ZB InP, (110) biaxial strain, ε = -0.75% by Vashishta (force field) => V/N 25.1 Å^3/atom [experiment: unstrained InP (F-43m): volume 25.27 Å³/atom (diffraction)]
diamond (C), uniaxial strain ∥ [111]: +1.2% by rev-vdW-DF2 => calculated min. direct gap 5.414 eV [experiment: unstrained C (diamond, Fd-3m): smallest direct gap 7.4 eV (300 K)]
rhombohedral VS2 in R3m, uniaxial strain ∥ [1-100]: -3.6% by r2SCAN+D3(BJ) => cell parameter a 3.095 Å, lattice constant c 18.04 Å, calculated density 3.742 g/cm3, average nearest-neighbor distance 2.320 Å, minimum first-shell coordination distance d_min of S 2.319 Å, longest S–neighbour distance in the first coordination sphere 2.353 Å
tetragonal NiB in I4_1/amd by r2SCAN meta-GGA => formation enthalpy -0.23 eV atom⁻¹ [experiment: NiB (Cmcm): formation enthalpy -0.2384 eV/atom (quoted from thermochemical reference data)]
tetragonal CsRb2ReO4 in I-4 by MACE-MPA-0+D3(BJ) (machine-learned potential) => V/N 22.0 Å^3/atom
monoclinic InGaAl4N6 in Cm by HSEsol+SOC => calculated min. direct gap 3.582 eV
rhombohedral ordered Sr0.5Ca0.5Br in R-3m by vdW-DF3-opt2 => lowest ω_opt(Γ) (< 0 if imaginary) 32.70 cm^-1
B20 CoSi in P2_13 by SG4 => V/N 10.5 Å^3/atom